Simulation summary

## Cu2S3Zr, S-site Se (SeS) (next to 2 Cu and 2 Zr) in a sheet, on 1 of 18 sublattice sites
HSE results
calculated maximum bandgap in the neighbourhood of the Fermi energy: 1.494 eV
calculated HOMO-LUMO gap: 1.494 eV

## As5La [P21/m], As-site P (PAs) (5-fold site), on 1 of 30 sublattice sites
N12-SX results
calculated maximum bandgap in the neighbourhood of the Fermi energy: 0.232 eV
calculated HOMO-LUMO gap: 0.232 eV

## CdCs2MgP2 [P-4m2], Cd-site In (InCd), on 1 of 8 sublattice sites
SOGGA results
calculated maximum bandgap in the neighbourhood of the Fermi energy: 0.762 eV
calculated HOMO-LUMO gap: 0.000 eV

## breyite (CaO3Si), O-site Se (SeO) (site 1 of 9), on 1 of 36 sublattice sites
GGA-PBEsol results
calculated maximum bandgap in the neighbourhood of the Fermi energy: 3.713 eV
calculated HOMO-LUMO gap: 3.713 eV

## SnGeSiO6 [P312], neutral O interstitial, 27-atom cell
DSH results
calculated maximum bandgap in the neighbourhood of the Fermi energy: 4.833 eV
calculated HOMO-LUMO gap: 4.833 eV

## Al5As2P2Sb [Cm], P-site Ge (GeP) (site 1 of 2), on 1 of 10 sublattice sites
r²SCAN results
calculated maximum bandgap in the neighbourhood of the Fermi energy: 1.098 eV
calculated HOMO-LUMO gap: 0.000 eV

## chalcopyrite BCuS2, Cu-site Cd (CdCu), on 1 of 10 sublattice sites
PBEsol+U results
calculated maximum bandgap in the neighbourhood of the Fermi energy: 1.866 eV
calculated HOMO-LUMO gap: 0.000 eV
experiment: undoped BCuS2 (I-42d): band gap 3.61 eV (powder, UV-Vis diffuse reflectance)

## S2Sb6Se2Te5 [C2/m], Se-site As (AsSe), 16.7% As substitution
HSE06+D3(BJ) results
calculated maximum bandgap in the neighbourhood of the Fermi energy: 0.318 eV
calculated HOMO-LUMO gap: 0.000 eV